DFT results

r2SCAN gives PrPaO₄ (space group C2/m) a formation energy from the elements of -3.94 eV/atom.

r2SCAN predicts that the (1 0 2) surface plane of CuAlSi₂N₄ (space group I-4) (remark: may be polar) has a surface energy per unit area of 2.47 J/m².

r2SCAN gives Ti₂Ta₂C₃ (space group C2/m) a mean atomic volume of 12.1 Å³ per atom.

PBEsol gives Ir₉Si₁₀ (space group P2₁/m) a mean atomic volume of 14.7 Å³ per atom.

r2SCAN gives AgNpO₄ (space group R-3m) a K_0 of 111 GPa.

r2SCAN+rVV10 predicts that Cd2BeTe2I2 (space group C2) has a ρ_calc of 5.37 g/cm^3, a formation energy ΔE_cp relative to the most competing phases of 91 meV atom⁻¹ and an atomisation energy per atom of 2.56 eV/atom.

r2SCAN gives the (100) surface of Ba3AgIO7 (space group Cmcm) an ionization potential (IP) of 4.34 eV.

PBEsol gives Sc₆Hf₂₁C₂₅ (space group R-3m) a magnetization M of 0.00 μB/atom.

r2SCAN+rVV10 predicts that Ba₂CaLa₅Ga₁₂ (space group R-3m) has an average surface energy of the equilibrium crystal shape of 0.77 J/m², a percentage of total facet area from the dominant form in the equilibrium morphology of 54 %, a Wulff shape flatness of 2.37, an elongation of the Wulff shape of 1 and a ΔE_f (5 nm particle) of -0.498 eV/atom.

r2SCAN predicts that GeSi₇ (space group I-42m) has a modulus of elasticity in shear of 67 GPa and a Young's modulus (Y) of 163 GPa.

r2SCAN+rVV10 gives TeS (space group P3₂21) a modulus of elasticity in shear of 11 GPa and a Young's modulus (Y) of 28 GPa.

r2SCAN gives Sc₁₆Ge₁₁Te (space group P-4) a formation energy from the elements of -0.93 eV/atom.

HSE06 with spin-orbit coupling predicts that ZnBe₄PoTe₄ (space group R3m) has a theoretical energy band gap of 0.84 eV.

r2SCAN gives the (11-21) surface plane of SrPtSb-type BaPtAs a vacuum work function of 3.03 eV.

r2SCAN gives barium monosilicide (space group Cmcm) a ρ_calc of 4.35 g/cm^3, a formation energy ΔE_cp relative to the most competing phases of -30 meV atom⁻¹, an atomisation energy per atom of 3.88 eV/atom and a density of states at the Fermi energy of 0.24 per eV per atom. Measurements on it find a density of 4.433 g/cm³ (X-ray).

r2SCAN predicts that the (1 1 2) surface plane of Y₂PtSi₆ (space group Cmce) has a surface energy per unit area of 1.44 J/m².

r2SCAN gives a neutral O vacancy in Ba3Sb2O8 (space group R-3m) (O-rich) a formation energy E_f of 2.08 eV.

r2SCAN+U gives LiMoO₂ (space group Pmmn) a mean atomic volume of 10.2 Å³ per atom.

r2SCAN predicts that the (0 1 0) surface plane of Sr₃Si₂O₇ (space group P2₁/c) (remark: about 1.7 eV more on a face of like energy) has a VBM depth below vacuum (semi-local functional) of 4.89 eV and an electron affinity (semilocal DFT) of 0.12 eV.

r2SCAN gives the (101) surface of Ta2CN (space group I41/amd) a surface energy per unit area of 1.88 J/m².

r2SCAN gives Nb₂Se₃ (space group P2₁/m) a mean atomic volume of 20.6 Å³ per atom. When it is measured, the volume is 20.02 Å³/atom (diffraction).

optB86b-vdW predicts that B3S3Cl3 (space group P63/m) has a magnetization M of 0.00 μB/atom.

r2SCAN gives SrSc7Se4S4 (space group Pmmm) a formation energy from the elements of -1.96 eV/atom.

r2SCAN+rVV10 gives BaB₂C₅ (space group Amm2) a mean atomic volume of 13.3 Å³ per atom.

r2SCAN predicts that Zr₄TlC₂ (space group P6₃/mmc) has a ρ_calc of 7.81 g/cm^3, a formation energy ΔE_cp relative to the most competing phases of 11 meV atom⁻¹, an atomisation energy per atom of 6.46 eV/atom and a density of states at the Fermi energy of 0.28 per eV per atom.

r2SCAN gives Al₄Ge₃O₁₂ (space group C2/m) a modulus of elasticity in shear of 115 GPa and a Young's modulus (Y) of 292 GPa.

r2SCAN predicts that the (0 0 1) surface plane of Ti₅NbC₄ (space group C2/m) has a vacuum work function of 3.10 eV.

r2SCAN+rVV10 gives Ba2TaAs3 (space group Cmcm) a formation energy from the elements of -1.11 eV/atom.

r2SCAN+rVV10 gives CuNbF₈ (space group Cmmm) a formation energy from the elements of -2.55 eV/atom.

r2SCAN+U predicts that RbSr₇Cu₄(AsO₄)₇(SO₄) (space group Pm) has a formation energy from the elements of -2.07 eV/atom.

r2SCAN predicts that CaYFeNbO6 (space group P21) has a K_0 of 164 GPa.

r2SCAN+rVV10 predicts that Na₇CaSi₈O₇N₉ (space group P1) has a formation energy from the elements of -1.89 eV/atom.